Calculations on Al3In2As3Sb2 in Cm with PET-MAD-S 1.6 (machine-learned potential) yield a volume of 27.6 Å³ per atom.
Calculations on Cu3Au-type TiPt3 with r2SCAN meta-GGA yield a volume of 15.1 Å³ per atom. In the lab, TiPt3 (Pm-3m) shows a volume of 14.80 Å³/atom (diffraction).
Calculations on Ta6NbSbN8O8 in P1 with DFT (PBE) yield a volume of 13.8 Å³ per atom.
Calculations on BaPbLaPO6 in F-43m with r2SCAN meta-GGA yield a volume of 13.7 Å³ per atom.
With PET-MAD-S 1.6 (machine-learned potential), we obtain for trigonal ScGaN2 in P3m1, trigonal a volume of 12.9 Å³ per atom.
Calculations on YCl3 in P63/m with DFT (PBE) (remark: doubtful: it relaxed to a cell whose proportions differ from the given one's by over 8%) yield a volume of 25.8 Å³ per atom. When YCl3 (C2/m) is measured, the volume is 31.05 Å³/atom (diffraction).
Calculations on rhombohedral Ga3Al2As5 in R3m, rhombohedral with PET-OMAD-S (machine-learned potential) yield a volume of 22.8 Å³ per atom.
Calculations on cubic Cd4Se3S in P-43m, cubic with DFT (PBEsol) yield a volume of 27.3 Å³ per atom.
Calculations on orthorhombic Hf3ZrAl12 in Amm2, orthorhombic with r2SCAN meta-GGA yield a volume of 16.9 Å³ per atom.
With DFT (PBEsol), we obtain for tetragonal Bi2O2Te in I4/mmm, tetragonal a volume of 19.9 Å³ per atom.
With DFT (PBE), we obtain for Sc3Al2N5 in C2/m a volume of 10.4 Å³ per atom.
Calculations on triclinic Hg4ZnTe5 in P1, triclinic with DFT (PBEsol) yield a volume of 33.2 Å³ per atom.
With LDA+U, we obtain for tetragonal Sr2HfTiO6 in I4/m, tetragonal a volume of 12.3 Å³ per atom.
Calculations on orthorhombic ZrTiSi2 in Pmc21, orthorhombic with DFT (PBEsol) yield a volume of 16.0 Å³ per atom.
Calculations on HfZrGeSiO8 in I-4 with SevenNet-l3i5 (machine-learned potential) yield a volume of 10.4 Å³ per atom.
With DFT (PBE), we obtain for Sc2AlGaO6 in R3 a volume of 10.6 Å³ per atom.
Calculations on tetragonal Ba6GaBiO2 in P4/mmm, tetragonal with r²SCAN+rVV10 yield a volume of 31.7 Å³ per atom.
Calculations on Sn2SiGeO8 in Pmmm with r2SCAN meta-GGA yield a volume of 10.4 Å³ per atom.
With PET-OMat-S (machine-learned potential), we obtain for monoclinic Cd2P3Cl in C2/c, monoclinic a volume of 23.3 Å³ per atom. In experiments on Cd2P3Cl (Cc), the volume is 22.13 Å³/atom (diffraction).
Calculations on orthorhombic HfZrO4 in Pmmn, orthorhombic with SevenNet-0 (machine-learned potential) yield a volume of 11.5 Å³ per atom.
Calculations on monoclinic Si2GeSn in Cm, monoclinic with r2SCAN meta-GGA yield a volume of 23.9 Å³ per atom.
With MACE-MPA-0 (machine-learned potential), we obtain for Na2MnCl4 in Pbam a volume of 23.4 Å³ per atom. Experimentally, it has a volume of 22.66 Å³/atom (diffraction).
Calculations on fcc Ni with DFT (PBEsol) yield a volume of 10.4 Å³ per atom. When it is measured, the volume is 10.94 Å³/atom (diffraction).
Calculations on hexagonal Cu12AlZnBi2 in P-6m2, hexagonal with r2SCAN meta-GGA yield a volume of 13.9 Å³ per atom.
With PET-OMAD-S (machine-learned potential), we obtain for orthorhombic Ca4InAuN2 in Amm2, orthorhombic a volume of 20.3 Å³ per atom.
With DFT (PBE), we obtain for orthorhombic Hg3Zn2Te5 in Imm2, orthorhombic a volume of 33.7 Å³ per atom.
With LAK, we obtain for Zr6FeTeS in P-6 a volume of 20.5 Å³ per atom.
Calculations on orthorhombic RhCo2Ni in Pmm2, orthorhombic with PET-OMat-S (machine-learned potential) yield a volume of 11.8 Å³ per atom.
Calculations on rhombohedral TiCrC2 in R-3m, rhombohedral with PET-OMAD-S (machine-learned potential) yield a volume of 8.9 Å³ per atom.
Calculations on NiAg in P-6m2 with EAM (force field) yield a volume of 14.5 Å³ per atom.
With r2SCAN meta-GGA, we obtain for Pd in Fm-3m a volume of 15.0 Å³ per atom. Measurements on it find a volume of 14.75 Å³/atom (diffraction).
With DFT-LDA, we obtain for orthorhombic WMo2 in Cmmm, orthorhombic a volume of 15.1 Å³ per atom.